rhombohedral GeTe, +1.5% axial strain along [11-20] at fixed cross-section by PBE0@PBE => calculated band gap Eg 1.09 eV; vs experiment: unstrained GeTe (distorted rock salt, R3m): band gap = 0.6 eV
orthorhombic SrHgPBr (space group No. 25), +1% strain applied along the [010] axis by HSE06@PBE => calculated band gap Eg 0.96 eV
HfSn2S5Se, sheet by PBE0@PBE => calculated band gap Eg 2.12 eV
cubic CaLaTi2O6 (space group No. 225), 4.5 GPa by r2SCAN => calculated band gap Eg 0.00 eV
MoReS2Te2, 2D sheet, ε = +2.4% along the shortest lattice translation, zero transverse strain by PBEsol => calculated band gap Eg 0.00 eV
monoclinic ordered Ge1.5Si1.5N4 (space group No. 5) by PBEsol+D3(BJ) => calculated band gap Eg 2.94 eV
orthorhombic TiWO5 (space group No. 31), +1.5% (100) biaxial strain, out-of-plane dimension fixed by PBE => calculated band gap Eg 1.22 eV
trigonal PdTe2 (space group No. 164) by HSE06 => calculated band gap Eg 0.00 eV; vs experiment: band gap = 0 eV (a metal, no gap)
tetragonal HgBa2Ca2Cu3O8 (space group No. 123), (100) in-plane biaxial strain of +0.75% by PBEsol => calculated band gap Eg 0.00 eV
wurtzite LiI, (0001) in-plane biaxial strain of -0.75% by GW (G₀W₀@PBE) => calculated band gap Eg 6.42 eV; vs experiment: LiI (P63mc): optical gap = 6.12 eV (film, exciton spectrum)
tetragonal Sn5ZnO6 (space group No. 99) by optB88-vdW => calculated band gap Eg 0.61 eV
trigonal InGa5N6 (space group No. 156) by PBEsol => calculated band gap Eg 0.79 eV
monoclinic GaB2N2Sb (space group No. 8) by LDA => calculated band gap Eg 0.00 eV
rutile (TiO2) by HSE06 => calculated band gap Eg 3.33 eV; vs experiment: band gap = 3.0 eV (rutile, direct)
tetragonal YNbO4 (space group No. 115) by HSE06@PBE => calculated band gap Eg 3.78 eV; vs experiment: YNbO4 (C2/c): optical gap = 4.4 eV (at an unstated temperature, from Tauc plots of transmittance, on a single crystal)
Pt2Cd3Sn (space group R3m) by optB88-vdW => calculated band gap Eg 0.00 eV